{"compound": "Ni1 Sn1 Te2", "space_group": "R-3m", "method": "PBEsol", "θD from elastic constants [K]": 229.1}
{"compound": "Cu2 Mg1 Ta1", "space_group": "P4/mmm", "method": "PBEsol", "frequency of the lowest Γ-point optical mode (negative values denote imaginary frequencies) [cm^-1]": 138.7, "phonon-induced electrical resistivity parallel to the basal plane at 300 K [micro-ohm cm]": 13.62, "c-axis ρe-ph at 300 K [micro-ohm cm]": 28.15, "dimensionless electron–phonon coupling λel-ph": 0.671, "mean free path of electrons at 300 K [nm]": 6.269}
{"compound": "ZnTe", "space_group": "P6422", "system": "+2.25% uniaxial strain along [0001], other dimensions held", "experimental value": "unstrained ZnTe (F-43m): highest zone-centre phonon 176.8 cm⁻¹ (inelastic neutron scattering at room temperature)", "method": "PET-MAD-S 1.6 (machine-learned potential)", "remark": "without LO-TO splitting", "highest-frequency Γ mode without LO–TO splitting [cm^-1]": 184}
{"compound": "La2TiInO6", "space_group": "R-3", "method": "SCAN", "calculated bandgap energy [eV]": 0.62}
{"compound": "NiAs-type IrSn", "experimental value": "a = 3.988, c = 5.567 Å (NiAs type, 298 K)", "method": "r²SCAN", "cell parameter a [Å]": 3.992, "cell length c [Å]": 5.629, "calculated density [g/cm³]": 13.29, "average nearest-neighbor distance [Å]": 2.700, "min. Ir–1NN distance [Å]": 2.700, "maximum first-shell bond length around iridium [Å]": 2.815}
{"compound": "Hf2 Pt1 Se6", "space_group": "P-3m1", "system": "keeping the Hf2PtS6 lattice", "method": "r2SCAN+D3(BJ)", "density of states N(E) averaged over approximately EF ± 0.2 eV [states/eV per atom]": 0.089}
{"compound": "Ga4 Mn1 Re3 Si4", "space_group": "I4mm", "method": "PET-OMat-S (machine-learned potential)", "incompressibility [GPa]": 179}
{"compound": "Ga2 N3 Sc1", "space_group": "Imm2", "system": "keeping the ScIn2N3 lattice", "method": "vdW-DF", "calculated bandgap energy [eV]": 1.52}
{"compound": "Li7 Zn1", "space_group": "Fm-3m", "method": "r²SCAN", "formation energy [eV/atom]": -0.02}
{"compound": "Ba2AuAs", "space_group": "R-3m", "method": "HSE06", "frequency of the lowest Γ-point optical mode (negative values denote imaginary frequencies) [cm^-1]": 45.61}
{"compound": "Ag1 Au1 In1 Pd1", "space_group": "Pmmm", "method": "WC", "calculated bandgap energy [eV]": 0.00}
{"compound": "Ge1 Ir2 Zn1", "space_group": "P4/mmm", "method": "SevenNet-0 (machine-learned potential)", "frequency of the lowest Γ-point optical mode (negative values denote imaginary frequencies) [cm^-1]": 66.81}
{"compound": "Al1 Be1 Sc1 Se4", "space_group": "I-4", "method": "r²SCAN", "frequency of the lowest Γ-point optical mode (negative values denote imaginary frequencies) [cm^-1]": 76.16, "average electronic part of the relative permittivity": 5.626, "mean long-wavelength refractive index": 2.372, "Δn (ne − no)": -0.053}
{"compound": "ordered Ga0.5Al0.5P", "space_group": "P3m1", "system": "ε_[11-20] = +2%, uniaxial", "method": "PBEsol on HSE06 bands with spin–orbit coupling", "remark": "doubtful", "μp (∥ stress, 300 K) [cm²/Vs]": 140.0}
{"compound": "WHfTiO6", "space_group": "P1", "method": "PBEsol", "average volume per atom [A^3/atom]": 21.1}
{"compound": "Ge1 O4 Ti1", "space_group": "Cmmm", "system": "ε_[001] = +0.75%, uniaxial", "method": "PET-MAD-S 1.6 (machine-learned potential)", "average volume per atom [A^3/atom]": 9.9}